We ran HSE06@PBE on a (110) film of Si2N2O (about 14 Å thick, with As for the outermost N) and found that its calculated minimum direct band gap is 2.268 eV.

We ran DFT-HSE06 on the (110) surface of YScN2 [P4/mmm] (11.7 Å film) and found that its calculated minimum direct band gap is 0.991 eV.

We ran DFT-HSE06 on ordered AlP₀.₈As₀.₂ [I-4] and found that its calculated minimum direct band gap is 2.712 eV.

When the (110) surface of β-cristobalite SiO2 [I-42d] (5.3 Å film) is calculated with r²SCAN+D4, the calculated minimum direct band gap is 4.884 eV. As measured, bulk SiO2 (P42/mnm) has an optical gap of 8.75 eV (single crystal, 290 K, optical absorption threshold).

When a freestanding sheet of CdTeMoO₆ [P-42₁m] (2 ML) is calculated with HSE06@PBE, the calculated minimum direct band gap is 4.765 eV. In the lab, bulk CdTeMoO6 (tetragonal, P-421m) shows a band gap of 3.59 eV.

We ran PBEsol+D3(BJ) on wurtzite aluminum antimonide and found that its calculated minimum direct band gap is 0.926 eV. Experimentally, AlSb (F-43m) has a smallest direct gap of 2.22 eV (single crystal, 300 K, p-type, electroreflectance).

When V₂Sn₃O₈ [C2] is calculated with LDA+U, the calculated minimum direct band gap is 2.104 eV.

When the magnesium germanium nitride (11-20) surface [P3m1] (t_film = 8.0 Å) is calculated with HSE06@PBE, the calculated minimum direct band gap is 1.983 eV. In experiments on MgGeN2 (Pna21), the band gap is 4.28 eV (film, optical transmittance).

We ran PBEsol+D3 on a freestanding sheet of indium monosulfide [C2/m] (1 ML) and found that its calculated minimum direct band gap is 2.384 eV. When bulk InS (β, orthorhombic) is measured, the smallest direct gap is 2.58 eV.

We ran HSE06@PBE on the zinc-blende cadmium selenide (110) surface (t_film = 17.2 Å) and found that its calculated minimum direct band gap is 1.772 eV. As measured, bulk CdSe (zincblende, F-43m) has a band gap of 1.7 eV (300 K).

We ran TPSS on the AlInCdO₄ (11-20) surface [R3m] (t_film = 8.4 Å) and found that its calculated minimum direct band gap is 1.303 eV.

We ran GLLB-SC on the Ga₃P₂As (11-20) surface [P3m1] (t_film = 7.8 Å) and found that its calculated minimum direct band gap is 2.514 eV.

When Al₂GaAs₃ [P3m1] is calculated with DFT-PBE, the calculated minimum direct band gap is 1.145 eV.

We ran DFT-PBEsol on the Cd₃MgSe₂Te₂ (11-20) surface [P3m1] (t_film = 4.5 Å) and found that its calculated minimum direct band gap is 2.504 eV.

We ran HSE06@PBE on the (100) surface of Zn3SeTe2 [Imm2] (6.3 Å film) and found that its calculated minimum direct band gap is 2.758 eV.

We ran DFT-PBEsol on a (111) film of Ag2O (about 11 Å thick) and found that its calculated minimum direct band gap is 0.389 eV.